Calculated properties

Calculations on substitutional Al in diamond cubic Si [Fd-3m, cubic] (with 1.85% aluminum) with HSE06 yield a calculated largest energy gap near the Fermi level of 0.876 eV, a calculated HOMO-LUMO energy gap ΔEHL of 0.000 eV, a total magnetic moment per cell of 1 Bohr magnetons and a largest single-site spin moment (m_max) of 0.028 Bohr magnetons. In experiments on undoped Si (diamond structure, Fd-3m), the band gap is 1.12 eV. Calculations on a neutral Zn vacancy in MgZnO2 [P4/mmm] (32-atom cell) with HSE06+D3(BJ) yield a calculated largest energy gap near the Fermi level of 3.127 eV, a calculated HOMO-LUMO energy gap ΔEHL of 0.000 eV and a largest single-site spin moment (m_max) of 0.140 Bohr magnetons. As measured, MgZnO2 (alloy, P63mc) has a band gap of 4.5 eV (film). With PBE+D3(BJ), we obtain for MoWSe4 [P-6m2] a calculated largest energy gap near the Fermi level of 0.771 eV and a calculated HOMO-LUMO energy gap ΔEHL of 0.771 eV. Experimentally, Mo0.5W0.5Se2 (monolayer, P63/mmc) has an optical gap of 1.57 eV (monolayer, 300 K, photoluminescence). With LDA, we obtain for akimotoite (MgSiO3) [R-3] a calculated largest energy gap near the Fermi level of 6.428 eV and a calculated HOMO-LUMO energy gap ΔEHL of 6.428 eV. As measured, MgSiO3 (enstatite, Pbca) has a band gap of 8.8 eV (300 K, normal-incidence specular reflectance). Calculations on orthorhombic tridymite (SiO2) [C2221, orthorhombic] with PBE+D4 yield a calculated largest energy gap near the Fermi level of 6.314 eV and a calculated HOMO-LUMO energy gap ΔEHL of 6.314 eV. In experiments on SiO2 (phase not stated), the band gap is 9.0 eV (indirect). Calculations on Ga8Te2Se5S [P3m1, trigonal] with PBE0@PBE yield a calculated largest energy gap near the Fermi level of 1.683 eV and a calculated HOMO-LUMO energy gap ΔEHL of 1.683 eV. Calculations on a P substitutional on O (next to 4 Zn) in MgZn3O4 [P-4m2, tetragonal] (on 1 of 16 sublattice sites) with revPBE+D3(BJ) yield a calculated largest energy gap near the Fermi level of 0.428 eV and a calculated HOMO-LUMO energy gap ΔEHL of 0.000 eV. In experiments on Mg0.25Zn0.75O (alloy, wurtzite, P63mc), the band gap is 3.8 eV (film, 300 K, optical absorption). Calculations on a neutral H interstitial in CaGaGeH [P3m1, trigonal] (36-atom host supercell) with rev-vdW-DF2 yield a calculated largest energy gap near the Fermi level of 0.300 eV and a calculated HOMO-LUMO energy gap ΔEHL of 0.000 eV. Calculations on a neutral Ga vacancy defect (site 1 of 2) in GaSc2N3 [P3m1, trigonal] (36-atom host supercell) with HSE06 yield a calculated largest energy gap near the Fermi level of 0.904 eV, a calculated HOMO-LUMO energy gap ΔEHL of 0.791 eV, a total magnetic moment per cell of 3 Bohr magnetons and a largest single-site spin moment (m_max) of 0.650 Bohr magnetons. With HSE06@PBE, we obtain for substitutional Si (site 1 of 2) in Ge-III (on 1 of 24 sublattice sites) a calculated largest energy gap near the Fermi level of 0.835 eV and a calculated HOMO-LUMO energy gap ΔEHL of 0.835 eV. Calculations on Al2AsP [P-4m2] with HSE06 yield a calculated largest energy gap near the Fermi level of 1.947 eV and a calculated HOMO-LUMO energy gap ΔEHL of 1.947 eV. Calculations on argutite (GeO2) with PW91 yield a calculated largest energy gap near the Fermi level of 1.613 eV and a calculated HOMO-LUMO energy gap ΔEHL of 1.613 eV. In the lab, GeO2 (P42/mnm) shows a band gap of 4.6 eV (rutile).